DFT results

1. KVO3 (potassium metavanadate) (space group Pbcm): DFT (PBE) lattice constant a 5.355 Å, lattice constant b 10.931 Å, lattice constant c 5.746 Å [experiment: a = 5.176, b = 10.794, c = 5.68 Å (diffraction, on the paper's own axes)]
2. NiPS3 (nickel thiophosphate) (space group C2/m): RPBE (remark: it relaxed far from the starting structure) lattice constant a 5.906 Å, lattice constant b 10.224 Å, lattice constant c 8.639 Å, cell angle β 108.05 degrees [experiment: a = 5.812 Å (on the paper's own axes)]
3. FeB-type zirconium monosilicide: LAK lattice constant a 7.077 Å, lattice constant b 3.810 Å, lattice constant c 5.356 Å [experiment: a = 6.993, b = 3.784, c = 5.3 Å (powder, Debye-Scherrer XRD, on the paper's own axes)]
4. orthorhombic lead(II) bromide: r²SCAN+D3 lattice constant a 8.043 Å, lattice constant b 4.728 Å, lattice constant c 9.631 Å [experiment: a = 8.059, b = 4.732, c = 9.54 Å (diffraction, on the paper's own axes)]
5. trigonal cesium nitrate: B3LYP lattice constant a 11.214 Å, lattice constant c 7.948 Å [experiment: a = 10.95, c = 7.8 Å (diffraction)]
6. antiferroelectric orthorhombic sodium niobium oxide (space group Pbcm): DFT (PBE) lattice constant a 5.570 Å, lattice constant b 5.651 Å, lattice constant c 15.582 Å [experiment: a = 5.501, b = 5.562, c = 15.537 Å (diffraction, on the paper's own axes)]
7. LiZnP (lithium zinc phosphide) (space group F-43m): RPBE lattice constant a 5.814 Å [experiment: a = 5.755 Å (MgAgAs type)]
8. monoclinic cupric fluoride: r²SCAN+D3 lattice constant a 3.314 Å, lattice constant b 4.513 Å, lattice constant c 5.294 Å, cell angle β 120.73 degrees [experiment: a = 3.294, b = 4.568, c = 5.358 Å (4.2 K, neutron powder diffraction, on the paper's own axes)]
9. B20 chromium monosilicide: r²SCAN+rVV10 lattice constant a 4.610 Å [experiment: a = 4.629 Å (B20 (FeSi type), X-ray diffraction)]
10. CaC2-type lutetium dicarbide: DFT (PBEsol) lattice constant a 3.519 Å, lattice constant c 6.001 Å [experiment: a = 3.563, c = 5.964 Å (CaC2 type, 297 K, neutron diffraction)]
11. BaSrTi2O6 (BST50) (space group Fm-3m): vdW-DF2 lattice constant a 8.082 Å
12. CaNb2O6 (calcium metaniobate) (space group Pbcn): optB86b-vdW lattice constant a 14.998 Å, lattice constant b 5.770 Å, lattice constant c 5.224 Å [experiment: a = 14.981, b = 5.749, c = 5.224 Å (powder, X-ray diffraction, on the paper's own axes)]
13. orthorhombic TiPd martensite: DFT (PBE) lattice constant a 4.594 Å, lattice constant b 2.798 Å, lattice constant c 4.898 Å [experiment: a = 4.55 Å (powder, X-ray diffraction, on the paper's own axes)]
14. LiCa3OsO6 (space group R-3c): LAK lattice constant a 9.336 Å, lattice constant c 10.829 Å [experiment: a = 9.274, c = 10.78 Å (290 K, diffraction)]
15. cubic vacancy-ordered double perovskite rubidium hexaiodotellurate: optB88-vdW lattice constant a 11.630 Å
16. AuBe5-type ZrNi5: PBE0 lattice constant a 6.686 Å [experiment: a = 6.707 Å (AuBe5 type, powder)]